Simulation summary

| Crystal | experimental value | Method | K$_0$ [GPa] |
|---|---|---|---|
| wurtzite boron monophosphide | BP (zinc blende, F-43m): bulk modulus 174 GPa (powder, 300 K, XRD in diamond anvil cell) | GFN1-xTB (tight binding) | 163 |